PBE0 predicts that Ag on the Cd site (Ag(Cd)) in monoclinic H2CdO2 (1 in 6) (remark: doubtful) has a calculated largest spacing between adjacent energy levels near the Fermi level of 2.956 eV. When H2CdO2 (P-3m1) is measured, the band gap is 4.45 eV (nanostructure, 40 nm, optical absorption).